DFT results

Compound	Space group	Case	measured	Functional	Remark	Result
Al4GaAs2Sb3	Cm	tin replacing antimony (Sn_Sb) (next to 4 Al), 1/18 substitution	-	HSE	-	theoretical largest spacing between adjacent energy levels near the Fermi level 1.077 eV; theoretical HOMO-LUMO energy gap ΔEHL 0.000 eV
Nb2BaO6	C2/m	-	Nb2BaO6 (C2221): band gap = 3.77 eV (powder, diffuse reflectance)	HSE	-	theoretical largest spacing between adjacent energy levels near the Fermi level 5.008 eV; theoretical HOMO-LUMO energy gap ΔEHL 5.008 eV
pseudowollastonite-type SrSiO3	-	silver replacing strontium (Ag_Sr) (site 2 of 2), 1/6 substitution	-	DD-RSH-CAM	doubtful	theoretical largest spacing between adjacent energy levels near the Fermi level 5.369 eV
SiC	P3m1	tellurium replacing silicon (Te_Si) (site 4 of 5), 1/20 substitution	undoped SiC (phase not stated): band gap = 3.0 eV (indirect)	HSE	-	theoretical largest spacing between adjacent energy levels near the Fermi level 1.929 eV; theoretical HOMO-LUMO energy gap ΔEHL 0.000 eV
CoCdC2O6	R-3	neutral oxygen monovacancy (V_O), supercell of 40 atoms	-	HSE	-	theoretical largest spacing between adjacent energy levels near the Fermi level 3.846 eV; theoretical HOMO-LUMO energy gap ΔEHL 3.846 eV; total spin moment per cell 12 μ_B; maximum local spin moment 2.727 μ_B
SnCuY3S7	P63	bismuth replacing sulfur (Bi_S) (site 1 of 3), 1/14 substitution	-	HSE	-	theoretical largest spacing between adjacent energy levels near the Fermi level 1.022 eV; theoretical HOMO-LUMO energy gap ΔEHL 0.000 eV; total spin moment per cell 1 μ_B; maximum local spin moment 0.342 μ_B
AlGa3P3Sb	Amm2	titanium replacing aluminum (Ti_Al), 1/4 substitution	-	HSE	doubtful	theoretical largest spacing between adjacent energy levels near the Fermi level 0.976 eV
Cs3RbTe2	P-4m2	-	-	HSE	-	theoretical largest spacing between adjacent energy levels near the Fermi level 2.506 eV; theoretical HOMO-LUMO energy gap ΔEHL 2.506 eV